DFT results

MN15-L run on Ga3Al4As2Sb5 (space group P1) finished: calculated largest gap near E_F = 1.073 eV, calculated energy of the lowest unoccupied state relative to the highest occupied state = 1.073 eV
DFT (r2SCAN) run on Pt₃CoFe₂, film with its surfaces parallel to the (010) planes, thickness ≈ 11 Å, indexed as {110} in the underlying tetragonal cell, Mn substituted for the outermost Fe finished: magnetization M = 1.72 μB per atom
DFT (LDA) run on Ga₃N₂P (space group P3m1, #156), neutral Ga vacancy (next to 3 N), 24-atom cell, chemical potentials of the pure elements (remark: doubtful: it includes the strain energy of another functional's geometry) finished: E_form = 4.68 eV
DFT (r2SCAN) run on GaOsNbMg (space group F4̄3m, #216) finished: E_f = -0.27 eV/atom
TM run on YAG (Al₅Y₃O₁₂) (remark: doubtful: it includes the strain energy of another functional's geometry) finished: E_f = -3.40 eV/atom [experiment: formation enthalpy = -7177 kJ/mol (298 K, calorimetry)]
r2SCAN+rVV10 run on Zr3Fe2Rh (space group P4/mmm) finished: magnetization M = 0.20 μB per atom
DFT (r2SCAN) run on AuBaGe (space group P6₃/mmc, #194), Au-site Zn, on 1 of 8 sublattice sites finished: substitution energy E_sub = 0.33 eV
hybrid DFT (HSE06) run on ZrCu₂Tl₂S₄ (space group C2/m, #12), (010) surface plane, 3.7 Å thick film finished: calculated band gap = 1.75 eV